At the LDA level, Ag4CuIn (space group F-43m) shows an E_form of 0.25 eV/atom.

According to MS0, RaCrSeO6 (space group P312) (at 6 GPa) has a mean density of states in a window of roughly ±0.2 eV centred on E_F of 0.454 states/eV per atom, a spin polarization around the Fermi energy of 100 % and a largest atomic spin magnetic moment of 2.036 μB.

According to HSE06+D3, C4H10N2O4 (space group P2_12_12_1) has a theoretical minimum direct band gap of 6.717 eV and an orientationally averaged effective hole mass (harmonic average) of 4.730 m0. In the lab, it shows an optical gap of 5.1 eV (single crystal, UV-vis absorbance and diffuse reflectance edge).

According to HISS+SOC, La4PtSeS2 (space group Imma) (Imma order with 62% unlike pairs) has a theoretical bandgap of 0.00 eV.

At the r²SCAN level, Au9InSn2 (space group P-6m2) (biaxially strained by +1.5% in the (0001) plane) shows a perpendicular strain ε_⊥ along the (0001) normal of -1.812 %.

According to PET-OMat-S (machine-learned potential), NiRhTi5V (space group Pmm2) has a K_0 of 147 GPa.

At the PET-OMat-S (machine-learned potential) level, La2Pd (space group Pnma) shows a K_0 of 41 GPa.

According to MACE-MPA-0 (machine-learned potential), Ag2PbSe3 (space group Cmc21) has an E_form of -0.15 eV/atom.